DFT results

barite-type cesium perchlorate, spin polarization neglected | DFT-r2SCAN | atomic volume 19.4 Å³/atom [experimental value: CsClO4 (F-43m): volume 21.01 Å³/atom (diffraction)]